First-principles data

We ran HSE06+D3(BJ) on cinnabar (HgS) (P3_221) (under biaxial strain of +3% in the (0001) plane, other dimensions fixed) and found that its calculated bandgap energy is 2.40 eV. Measurements on unstrained HgS (P3121) find a band gap of 2.1 eV (red form).

We ran rVV10 on HfSn2S4Se2 (P-3m1) and found that its E_f is -0.81 eV atom⁻¹.

When Sr2BeP2 (Cmc21) is calculated with r²SCAN, the a-axis length is 3.989 Å, the unit cell dimension b is 17.04 Å, the c lattice constant is 7.296 Å, the calculated density is 3.297 g/cc and the mean nearest-neighbor separation is 2.521 Å.

We ran HSE06 on Al1 Ga2 P1 Sb2 (I-4m2) and found that its calculated bandgap energy is 1.14 eV.

We ran r2SCAN+SOC on WMoIrPt (Pmmm) and found that its E_f is -0.27 eV atom⁻¹.

When the Sr-Ru-Pt compound Sr8RuPt3 (Pm-3m) is calculated with PBEsol, the density of states within about 0.4 eV of the Fermi energy is 0.706 states/eV per atom, the isotropic shear modulus μ (Hill approximation) is 14.39 GPa, the isotropic Young's modulus in the Voigt–Reuss–Hill (VRH) scheme is 38.14 GPa, the elastic tensor component C11 is 83.15 GPa, the elastic tensor component C12 is 13.10 GPa and the elastic tensor component C44 is 7.14 GPa.

When AgAl3 (Pmmm) is calculated with PBEsol (remark: doubtful), the average band velocity magnitude at E_F is 11.43 10⁵ m/s.

We ran PBEsol on PbSiGe2 (Pmm2) and found that its V/N is 26.0 Å³ per atom.

When Mg2CdZn3Te6 (P3m1) (+0.8% biaxial strain in the (0001) plane) is calculated with HSE06, the calculated bandgap energy is 2.05 eV.

When SrAuCuSi2 (strontium gold copper silicide) (I-4m2) is calculated with PBEsol, the elastic tensor component C33 is 177.3 GPa, the elastic tensor component C44 is 62.64 GPa, the polycrystalline Poisson's ratio ν (Hill average) is 0.268, the polycrystalline longitudinal sound velocity is 4.782 km/s, the v_t (polycrystal) is 2.693 km/s and the Debye temperature from elastic wave velocities is 339.6 K.

We ran RPA@r2SCAN on hcp Pb (P6_3/mmc) (initial structure: C2/m) (remark: doubtful: it includes the strain energy of another functional's geometry) and found that its energy relative to the face-centred cubic (fcc) structure is 25.25 meV atom⁻¹.

When ordered Mg0.4Hg0.2Zn0.4Te (I-4m2) (pressure: 1.5 GPa) is calculated with PBEsol, the V/N is 30.3 Å³ per atom.

When O3 Si1 Zn1 (Amm2) is calculated with TASK (remark: doubtful), the hole conductivity effective mass (directional harmonic mean) is 1.972 m0.

When SnS2 (tin sulfide) (P4_2/nmc) is calculated with HSE06+D3(BJ), the calculated bandgap energy is 2.13 eV. In experiments on SnS2 (CdI2 type, berndtite, P-3m1), the band gap is 2.2 eV.

When Ag2GeTe2S (Cmc21) is calculated with r2SCAN+rVV10, the E_f is -0.11 eV atom⁻¹.

When B2 Ga1 N1 P2 (P3m1) is calculated with PET-OMAD-S (machine-learned potential), the isotropic shear modulus μ (Hill approximation) is 116.4 GPa, the isotropic Young's modulus in the Voigt–Reuss–Hill (VRH) scheme is 281.2 GPa, the elastic tensor component C11 is 330.1 GPa, the elastic tensor component C12 is 76.30 GPa, the elastic tensor component C13 is 62.75 GPa and the elastic tensor component C33 is 380.0 GPa.

We ran PBEsol on HfNbPtSe6 (P3m1) and found that its calculated bandgap energy is 0.00 eV.

When the Fe-Ni compound FeNi3 (I4/mmm) (at the lattice parameters of FePd3) is calculated with HSE06, the net magnetic moment μ is 1.47 μ_B/atom. In experiments on unstrained Fe0.25Ni0.75 (Pm-3m), the saturation moment per atom is 1.22 μB (single crystal, 300 K, atomically ordered, volume magnetization).

When HfTiZnIn (P4mm) (+2.4% biaxial strain in the (001) plane) is calculated with r²SCAN, the V/N is 18.5 Å³ per atom.

We ran HISS+SOC on stannite Cu2CdSiTe4 (I-42m) and found that its calculated bandgap energy is 1.46 eV.

We ran r²SCAN on H4 Rb4 S3 Te1 (Cm) and found that its K_0 is 15 GPa.

We ran LDA on WZ InAs and found that its lowest optical phonon frequency at Γ (imaginary shown as negative) is 39.12 cm⁻¹.

We ran HSE06 on KTaO3 (Pm-3m) (+2.4% uniaxial strain along [001], other dimensions held) and found that its calculated smallest direct gap is 4.131 eV. Measurements on unstrained KTaO3 (Pm-3m) find a smallest direct gap of 4.35 eV (single crystal, spectroscopic ellipsometry).

We ran PBEsol on CuSnO2 (copper tin oxide) (P6_3/mmc) and found that its calculated bandgap energy is 0.00 eV.